{"formula": "orthorhombic LiH2OCl", "sg": "Cmcm", "measured": "formation enthalpy -712.5 kJ/mol (powder, 298.15 K, National Bureau of Standards evaluation of thermochemical measurements)", "xc": "MACE-MPA-0+D3(BJ) (machine-learned potential)", "formation energy from the elements [eV/atom]": -1.56}
{"formula": "zircon-type lutetium(III) phosphate", "sg": "I4_1/amd", "xc": "DFT-PBE", "lowest optical phonon frequency at Γ (imaginary shown as negative) [cm⁻¹]": 122.7}
{"formula": "trigonal ordered AlSe0.75S0.25", "sg": "P3m1", "case": "lattice fixed to that of Ga4Se3S", "xc": "PET-MAD-S 1.6+D3(BJ) (machine-learned potential)", "bulk modulus K [GPa]": 36}
{"formula": "tetragonal Cs6CoZnCl10", "sg": "I-42m", "xc": "TPSS", "magnetic moment [μ_B/atom]": 0.17}
{"formula": "rhombohedral LaInSTe", "sg": "R3m", "xc": "DFT-PBE", "V/N [A^3/atom]": 33.4}
{"formula": "trigonal TiCrAlC", "sg": "P3m1", "case": "P3m1-ordered, unlike-pair fraction 33%", "xc": "DFT-PBE", "remark": "doubtful: it includes the strain energy of another functional's geometry", "relative energy E_rel (reference: P63mc ordering) [meV/atom]": 9.784}
{"formula": "MoSn2S6", "sg": "C2/m", "case": "+2% uniaxial strain along [100]", "xc": "rev-vdW-DF2", "magnetic moment [μ_B/atom]": 0.07}
{"formula": "cubic monostrontium ruthenate", "measured": "SrRuO3 (GdFeO3-type orthorhombic perovskite, Pnma): saturation moment per atom 0.32 μB (approximate)", "xc": "DFT-r2SCAN", "magnetic moment [μ_B/atom]": 0.45}
{"formula": "orthorhombic ordered Sn0.25Ge0.75Se", "sg": "Cmmm", "xc": "PET-OMAD-S (machine-learned potential)", "V/N [A^3/atom]": 22.6}
{"formula": "monoclinic CoIr2NiSi4", "sg": "Pm", "case": "-1.5% (001) biaxial strain", "xc": "SevenNet-0 (machine-learned potential)", "strain energy per atom [meV/atom]": 4.268, "average of the two in-plane principal stresses (tension taken as positive) [GPa]": -3.501}
{"formula": "rhombohedral KNaNb2O6 (NKN)", "sg": "R3m", "case": "[0001], [1-100] shear strain component = +3.6%", "xc": "DFT-r2SCAN", "computed VBM–CBM gap [eV]": 2.61}
{"formula": "hexagonal Mn3Fe3Sn2", "sg": "P-6m2", "xc": "DFT-PBE", "electronic density of states near the Fermi level (within about 0.2 eV) [states/eV per atom]": 0.742, "spin polarization ratio near the Fermi energy [%]": 29.86, "max. atomic spin moment ms [μB]": 1.870}